DFT results

Within MS2, RbPb2Br5 [I4/mcm] is found to have a volume of 33 Å³ per atom. As measured, it has a volume of 32.05 Å³/atom (diffraction). Within r²SCAN0, OsTe2 [Pa-3] is found to have a volume of 22 Å³ per atom. Measurements on it find a volume of 21.81 Å³/atom (diffraction). Within r2SCAN meta-GGA, C11b Hf2Cu is found to have a cell parameter a of 3.159 Å and a lattice parameter c of 11.143 Å. Experiment gives it a = 3.164, c = 11.153 Å (C11b). CaFeSi2O6 [C2/c] was studied in revPBE, where its formation enthalpy equals -2.3 eV/atom. Measurements on CaFeSi2O6 (C2/c) find a formation enthalpy of -2843.4 kJ/mol (hedenbergite, 298.15 K). shandite-type Co3Sn2S2 was studied in r²SCANh, where its volume equals 16 Å³ per atom. When it is measured, the volume is 15.54 Å³/atom (diffraction). orthorhombic bismuth sulfide was studied in revPBE+D3, where its formation enthalpy equals -0.5 eV/atom. Experiment gives it a formation enthalpy of -143.1 kJ/mol (298 K, tabulated standard enthalpy of formation). Within BLYP, L12 YPt3 [Pm-3m] is found to have a formation enthalpy of -1.1 eV/atom. When it is measured, the formation enthalpy is -347.6 kJ/mol, or -0.9007 eV/atom (direct synthesis calorimetry). GdAlO3 perovskite [Pnma] was studied in AM05, where its spin moment of gadolinium equals 6.79 μB. In the lab, it shows an ordered moment of 6.1 μB (for Gd, below 0.83 of the Néel temperature, neutron diffraction). tetragonal BiOBr [P4/nmm] was studied in optB86b-vdW, where its cell parameter a equals 3.940 Å and its lattice parameter c equals 8.178 Å. When it is measured, a = 3.916, c = 8.077 Å (diffraction). Within HSE06 hybrid DFT, samarium chromite [Pnma, no. 62] is found to have a volume of 11 Å³ per atom. When SmCrO3 (Pm-3m) is measured, the volume is 11.50 Å³/atom (diffraction). Na2ZnGe2S6 [Cc, no. 9] was studied in r²SCAN0, where its formation enthalpy equals -0.9 eV/atom. CeNi2Al3 [P6/mmm] was studied in BLYP, where its spin moment of cerium equals 0.42 μB. Within r²SCAN+rVV10, corrected for spin-orbit coupling, Tl2SnS3 (thallium tin sulfide) [C2/m, no. 12] is found to have a formation enthalpy of -0.4 eV/atom. Within HSE06 hybrid DFT, CdI2-type tin diselenide is found to have a lattice parameter c of 7.081 Å. Experiment gives it c = 6.125 Å (single crystal). Within r²SCAN+D3, GdFe3(BO3)4 [R32] is found to have a cell parameter a of 9.557 Å and a lattice parameter c of 7.555 Å. Experiment gives it a = 9.52, c = 7.544 Å (297 K, diffraction). Within r2SCAN meta-GGA, Cs2HgSn3Se8 (cesium mercury tin selenide) [P2_12_12_1, no. 19] is found to have an energy of cohesion of 2.99 eV/atom. Within B3LYP, BaHgS2 (barium mercury sulfide) [Pmc2_1, no. 26] (r2SCAN+rVV10 optimized structure) is found to have a calculated E_gap of 2.3 eV. Within HSE06+D3, fluorite ceria (remark: of the electrons alone, at long wavelengths) is found to have an optical refractive index of 2.38 and a birefringence Δn of 0.000. Experimentally, CeO2 (Fm-3m) has a refractive index of 2.42 (at 589 nm). Within r²SCAN0, rock-salt RbI [Fm-3m] is found to have a cell parameter a of 7.385 Å. In experiments on it, a = 7.33 Å (rock salt, 298 K). Within an optimally tuned hybrid with spin-orbit coupling, perovskite lanthanum rhodate (at the r²SCAN equilibrium geometry) is found to have a calculated E_gap of 1.4 eV. Experimentally, it has a band gap of 1.6 eV. Within r2SCAN meta-GGA, rocksalt silver chloride is found to have a static k value of 11. Experimentally, it has a static permittivity of 11.15 (298 K). Cs2W3O9(TeO3) [P63] was studied in r²SCAN+D3, where its optical permittivity ε_opt equals 4.15. Within PBE0, filled skutterudite CeOs4P12 is found to have a calculated E_gap of 0.6 eV. Experimentally, it has an optical gap of 0.3 eV (filled skutterudite, optical). Within SCAN, hexagonal close-packed lutetium is found to have a magnetic moment of 0.4 μB/atom.